* B27 TiSi, under uniaxial strain of +2% in the [010] direction: PBEsol electronic density of states near the Fermi level (within about 0.2 eV) 0.278 states/eV per atom
* tetragonal LaVO$_4$ (I4$_1$/amd, No. 141), +3% (100) biaxial strain, out-of-plane dimension fixed: PBEsol (remark: doubtful) hole effective mass m$_h$* harmonically averaged over directions 1.512 m₀
* Ge5SiN8 (R-3m): r2SCAN average electron effective mass 0.39 m₀
* ordered InSe$_{0.75}$S$_{0.25}$ (Pm, No. 6): SevenNet-l3i5+D3(BJ) (machine-learned potential) volume 29.0 Å^3/atom
* ordered Si$_{0.5}$Sn$_{0.5}$ (Pmma, No. 51), under uniaxial strain of -3% in the [010] direction: WC (remark: without LO-TO splitting) top zone-centre optical mode 411 cm-1
* ordered In$_{0.25}$Ga$_{0.25}$Al$_{0.5}$Sb (Cm, No. 8): GW (G0W0@PBEsol) computed band-gap energy 0.94 eV
* BaAlSn (P$\bar{6}$m2, No. 187): vdW-DF2 electronic density of states near the Fermi level (within about 0.2 eV) 0.566 states/eV per atom, mean Fermi speed 5.142 10⁵ m/s
* CsAg$_3$O$_2$ (P$\bar{3}$m1, No. 164), +1.6% equibiaxial strain in (0001): PET-OMat-S (machine-learned potential) elastic strain energy 1.766 meV atom⁻¹, direction-averaged in-plane stress σ$_{ip}$ (positive for tension) 0.604 GPa
* ordered Ta$_{0.5}$Nb$_{0.5}$N (Pmm2, No. 25): PBE (remark: without LO-TO splitting) top zone-centre optical mode 569 cm-1
* monoclinic ZrO$_2$ (P2$_1$/c, No. 14), +3% (001) biaxial strain, out-of-plane dimension fixed: BLYP computed minimum direct energy gap 3.681 eV [lab value: unstrained ZrO2 (monoclinic, P21/c): smallest direct gap 5.3 eV (electron energy loss spectroscopy)]
* GeSiO4 (I-4), +1.2% biaxial strain in the (110) plane: PBEsol elastic strain energy 0.616 meV atom⁻¹, direction-averaged in-plane stress σ$_{ip}$ (positive for tension) 0.819 GPa
* ordered W$_{0.5}$Mo$_{0.5}$O$_3$, ultrathin sheet, biaxial in-plane strain ε = +1.5%: PBE (remark: doubtful) ionization potential (IP) 8.83 eV